First-principles data

Compound & Space group & System & observed & Functional & Remark & Result \\
\hline
CoNiInSb & Pmma & biaxially strained by +1.5% in the (100) plane & - & DFT (PBEsol) & - & lattice parameter a 4.914 angstrom; b 4.008 angstrom; lattice parameter c 6.897 angstrom; calculated density 8.659 g/cm³; avg. NN distance r_NN 2.524 angstrom; minimum first-shell coordination distance d_min of Ni 2.457 angstrom \\
Ga2Sb2Se3Te3 & P2/m & - & - & r2SCAN+D3(BJ) & - & average Ga-site bond length (6 nearest neighbors) 2.874 angstrom \\
Ba2CdAuZn4 & Pm & - & - & DFT (PBEsol) & doubtful: it relaxed to a cell whose proportions differ from the given one's by over 8% & mean density of states in a window of roughly ±0.2 eV centred on E_F 0.627 states/eV per atom \\
Y2V2CSi2 & C2/m & - & - & r2SCAN meta-GGA & - & V-site bond distance averaged over the first neighbor shell 1.959 angstrom \\
Sr6SnSiO2 & P4/mmm & - & - & LAK & doubtful: the gap is so narrow that the bands may be crossed or inverted & computed direct gap E_g,dir 0.054 eV \\
bismuth niobate & I41/a & at the lattice parameters of BiVO4 & - & DFT (PBEsol) & - & electron band mass 0.98 mₑ \\
Cd7ZnSeTe7 & R3m & (0001)-plane biaxial strain: +2%, cell clamped out of plane & - & r2SCAN meta-GGA & - & computed direct gap E_g,dir 0.805 eV \\
manganese telluride & P63/mmc & biaxially strained by +1% in the (0001) plane & - & HSE06 hybrid DFT & - & magnetic moment per atom 0.00 μ_B/atom \\
Sb2SO5 & Cm & at 5 GPa & - & r2SCAN meta-GGA & - & volume per atom 13.4 Å3/atom \\
CaLaCo4As4 & P4/mmm & - & - & HSE06 hybrid DFT & - & computed band gap 0.00 eV \\
Ta6WMo5 & Immm & - & - & DFT (PBEsol) & - & Debye characteristic temperature from elastic data 318.5 K \\
Pb3ZnTe4 & P-43m & - & - & LMBJ & - & hole conductivity effective mass (directional harmonic mean) 0.490 mₑ \\
TiAs4 & Cmmm & - & - & r2SCAN+D3(BJ) & - & formation energy per atom -0.26 eV atom⁻¹ \\
CsCoC4O4 & I-4 & -1% biaxial strain in the (001) plane & - & r2SCAN meta-GGA & - & lattice parameter a 8.244 angstrom; lattice parameter c 5.370 angstrom; calculated density 2.765 g/cm³; avg. NN distance r_NN 1.423 angstrom; minimum first-shell coordination distance d_min of Co 1.739 angstrom; distance from cobalt to the furthest atom in its first coordination sphere 1.739 angstrom \\
C22H24S2 & P-1 & at 1 gigapascals & C22H24S2 (P-1) at ambient pressure: volume 9.79 Å³/atom (300 K, diffraction) & HSE06+D3 & - & volume per atom 8.7 Å3/atom \\
A15 Cr3Ge & - & - & - & SCAN & - & volume per atom 11.5 Å3/atom \\
AgAlSiO4 & I-4 & - & - & MACE-MPA-0 (machine-learned potential) & - & formation energy per atom -2.39 eV atom⁻¹ \\
C2H6Zn & P21/c & at 0.5 GPa & - & SCAN+rVV10 & - & computed band gap 4.69 eV \\
MnCo2Cu4Pt & Fmm2 & on the lattice of MnCo2Ni4Pt & - & PBEsol+DMFT & - & maximum PM-phase persistent d-shell moment 3.615 μ_B; largest instantaneous d-shell magnetic moment 3.749 μ_B \\
Ag4Cu3Al & I4/mmm & - & - & EAM (force field) & - & arithmetic mean of the Voigt and Reuss shear moduli 37.57 GPa; E_VRH 101.9 GPa; elastic modulus C11 150.4 GPa; elastic modulus C12 101.6 GPa; elastic modulus C13 105.6 GPa; elastic modulus C33 138.3 GPa \\
CoPt2Ni9 & P-3m1 & -1% biaxial strain in the (0001) plane & - & HSE06 hybrid DFT & - & computed band gap 0.00 eV \\
C9H6FeO8 & P-1 & at 1 gigapascals & - & r2SCAN+D3(BJ) & - & distance from carbon to the furthest atom in its first coordination sphere 1.342 angstrom; (V − V_0)/V_0 -7.236 % \\
Hg6TeS3Se2 & - & 2D slab & - & r2SCAN meta-GGA & - & computed direct gap E_g,dir 0.542 eV \\
Zr4CrMn3 & P4/mmm & - & - & rMS-RPBEl & - & magnetic moment per atom 0.44 μ_B/atom \\